First-principles data

Compound & Space group & System & lab value & Method & Remark & Static ε$_r$ \\
\hline
In$_2$AlP$_2$As & P3m1, #156 & - & - & GGA-PBEsol & doubtful & 13 \\
InGa$_4$P$_5$ & R3m, #160 & uniaxial strain ∥ [0001]: +2%, transverse dimensions constant & - & GGA-PBEsol & doubtful & 13 \\
LiCuHfBr$_6$ & R3, #146 & - & - & GGA-PBEsol & - & 8 \\
Sc$_3$GaAlN$_5$ & R3m, #160 & uniaxial strain ∥ [0001]: +3%, transverse dimensions constant & - & r²SCAN & - & 12 \\
NaAgF6 & R-3 & -1% uniaxial strain along [1-100] & - & GGA-PBEsol & - & 5 \\
MgB$_2$GeO$_6$ & R$\bar{3}$, #148 & +3% isotropic strain within the (11$\bar{2}$0) plane & - & r²SCAN & - & 9 \\
PbZn$_2$HgS$_4$ & I$\bar{4}$2m, #121 & - & - & r²SCAN & - & 13 \\
MgCd2ZnSe4 & R3m & - & - & r²SCAN & - & 9 \\
Zn2SiO4-III & Pnma & -1% biaxial strain in the (010) plane & unstrained Zn2SiO4 (R-3): static permittivity 6.6 (polycrystal, millimetre-wave dielectric measurement) & r²SCAN & - & 6 \\
Hf$_3$TiO$_8$ & C2/m, #12 & (001) plane strained biaxially by -2.4%, remaining dimensions unchanged & - & r²SCAN & - & 39 \\
Y$_3$CuO$_6$ & P2/m, #10 & - & - & GGA-PBEsol & doubtful & 19 \\
dipotassium tellurate & I4/mmm, #139 & - & - & r²SCAN & - & 12 \\
magnesium orthovanadate & Cmce, #64 & +2.4% [001] uniaxial strain & unstrained Mg3V2O8 (Cmce): static permittivity 7.9 (ceramic, microwave frequency, sintered at 950 C) & GGA-PBEsol & - & 10 \\
ZnAlBO4 & I-4 & +1.6% biaxial strain in the (001) plane, other dimensions held & - & r²SCAN+D4 & - & 7 \\
MgLa$_2$HfO$_6$ & C2/m, #12 & - & - & GGA-PBEsol & - & 38 \\
zinc-blende ZnS & F$\bar{4}$3m, #216 & sheared by +2.25% between the [110] and [001] axes & unstrained ZnS (F-43m): static permittivity 8.9 (300 K, oscillator fit to infrared reflectivity) & BLYP+D3(BJ) & - & 9 \\